## rutile-type ZrO2
DD-r2SCANH results
calculated bandgap energy: 6.03 eV
experiment: ZrO2 (phase not stated): band gap 5.6 eV

## Rh4As4SO3 (Cm)
PBEsol results
calculated bandgap energy: 0.38 eV

## CaSrNI (P-3m1), (0001) in-plane biaxial strain of -1.5%
r2SCAN results
calculated bandgap energy: 2.44 eV

## ordered RbAl0.25Ga0.75Si0.5Ge0.5 (Imm2), uniaxially strained by +0.8% along [001]
r2SCAN+SOC results
calculated bandgap energy: 0.25 eV

## FeSi2 (Fm-3m), +1% biaxial strain in the (111) plane, other dimensions held
HSE06 results
calculated bandgap energy: 0.00 eV
experiment: unstrained FeSi2 (β, Cmce): band gap 0.87 eV (pseudo-direct, approximate)

## ordered Sr0.5Ba0.5O2 (C2/m)
DD-r2SCANH results
calculated bandgap energy: 5.68 eV

## TlCaSbBr6 (P312)
LDA results
calculated bandgap energy: 2.48 eV

## PbGeAs2 (I-42d)
optB86b-vdW results
calculated bandgap energy: 0.00 eV

## ZnNiLa (P4/nmm), at the lattice parameters of LaNiAl
HSE06 results
calculated bandgap energy: 0.00 eV

## NiAs-type TiS, (10-10) in-plane biaxial strain of -2.4%
HISS results
calculated bandgap energy: 0.00 eV

## thoreaulite (Ta2SnO6)
HSEsol results
calculated bandgap energy: 2.95 eV

## ZnGaInO4 (R3m), uniaxially strained by -4.5% along [11-20]
r2SCAN+D3(BJ) results
calculated bandgap energy: 1.70 eV
experiment: unstrained ZnGaInO4 (R-3m): band gap 3.5 eV (single crystal)

## YLiS2 (R-3m)
LDA results
calculated bandgap energy: 1.55 eV

## PdSnSe2 (R-3m)
HSE06 results
calculated bandgap energy: 0.00 eV

## Cr3V2 (I4/mmm)
HISS results
calculated bandgap energy: 0.00 eV

## Hf3N4 (C2/m), -2.25% biaxial strain in the (001) plane, other dimensions held
r2SCAN results
calculated bandgap energy: 1.13 eV
experiment: unstrained Hf3N4 (I-43d): band gap 2.05 eV (soft X-ray absorption and emission spectroscopy)